DFT results

rVV10 predicts that Hf3Zr2S3Se7 (space group P3m1) has a volume per atom of 24.9 Å³/atom.

PBEsol gives ZrTiO4 (space group No. 65) ((100) plane strained biaxially by +0.8%) a first-shell Ti bond distance (max.) of 2.008 Å and an ε_⊥ (normal to the (100) plane) of -0.383 %.

PBE+D3(BJ) gives In4Se3S (space group No. 160) (P = 2 GPa) a harmonic average of the effective mass of holes over crystal directions of 0.104 m_e.

r²SCAN+rVV10 gives 3R-MoSe2 (remark: without LO-TO splitting) an ω_max(Γ) of 352 cm^-1. When MoSe2 (bilayer, P63/mmc) is measured, the highest zone-centre phonon is 354 cm⁻¹ (few layers, 2 layers, 4 K, near-resonant Raman).

PBE predicts that Cs2Pb2Cl3I3 (space group No. 25) (P = 0.5 GPa) has a cell parameter a of 5.991 Å, a b-axis lattice constant of 8.473 Å, a c-axis lattice parameter of 8.639 Å, a ρ_calc of 4.420 g/cm^3, a mean nearest-neighbour distance of 3.108 Å and a smallest first-neighbour distance of iodine of 3.071 Å.

r2SCAN gives Ba3O2Se (space group P-3m1) a harmonic average of the effective mass of holes over crystal directions of 0.841 m_e.

PBEsol gives Ag2In3 (space group No. 12) (P = 2 GPa) (remark: doubtful: the k-mesh, or the interpolation on it, may be too coarse) a cell parameter a of 5.545 Å, a b-axis lattice constant of 3.238 Å, a c-axis lattice parameter of 11.57 Å, a mean nearest-neighbour distance of 2.874 Å, a smallest first-neighbour distance of indium of 2.873 Å and a first-shell In bond distance (max.) of 3.238 Å.

RPBE gives a sheet of WMoTe4 (-0.8% biaxial strain in its plane) an ionization energy of 4.70 eV.

r²SCAN+rVV10 predicts that ZrZn3 (space group Pm-3m) has a volume per atom of 16.3 Å³/atom.

r2SCAN gives zinc-blende CrP a net spin moment of 1.50 μB per atom.

PBE gives Ga3Al3N5As (space group No. 8) ((001) plane strained biaxially by +1%) a volume per atom of 13.0 Å³/atom.

PBE predicts that WC-type HfN has a ρ_calc of 13.18 g/cm^3, a mean nearest-neighbour distance of 2.308 Å, a cell parameter a of 3.100 Å, a c-axis lattice parameter of 2.914 Å and a mean bond length between the Hf site and its 6 nearest neighbours of 2.308 Å. In experiments on HfN (cubic, Fm-3m), the density is 13.94 g/cm³ (theoretical density).